First-principles data

formula; space group; case; method; result; measured
Hg3Be5S7Se; P3m1; -; DFT-HSE06; "calculated smallest direct gap 1.329 eV; hole mass (harmonic mean over directions) 0.702 m_e"; -
scheelite-type BaMoO4; I41/a; -; DFT-PBEsol; calculated smallest direct gap 4.047 eV; optical gap = 4.47 eV (scheelite, powder, ball-milled 30 min at 850 rpm, crystallite size 27 nm, UV-Vis absorption)
CuBS2; P21; uniaxial [001] strain of +1.5%; DD-RSH-CAM; calculated smallest direct gap 2.645 eV; unstrained CuBS2 (I-42d): band gap = 3.61 eV (powder, UV-Vis diffuse reflectance)
MgHgZn2TeSe3; Cm; +3% biaxial strain in the (001) plane, other dimensions held; DFT-HSE06; "calculated smallest direct gap 1.571 eV; hole mass (harmonic mean over directions) 0.303 m_e; energy relative to the unstrained cell 14.86 meV/atom; mean in-plane stress, positive in tension 2.915 GPa"; -
C2As2F12N2Te4; P21/c; 8 GPa; DSH; calculated smallest direct gap 2.228 eV; -
Na2LiCu3C6; R32; at the lattice parameters of Na2LiAu3C6; DFT-r2SCAN; calculated smallest direct gap 1.973 eV; -
BaCu2SnS4; I222; 4 GPa; mTASK; calculated smallest direct gap 1.397 eV; BaCu2SnS4 (trigonal, P31) at ambient pressure: band gap = 1.96 eV
Pb6CdSnSe8; P2/m; -1.5% [100] uniaxial strain, lateral dimensions fixed; DFT-HSE06; "calculated smallest direct gap 0.417 eV; energy relative to the unstrained cell 1.838 meV/atom; uniaxial stress, positive in tension -1.333 GPa"; -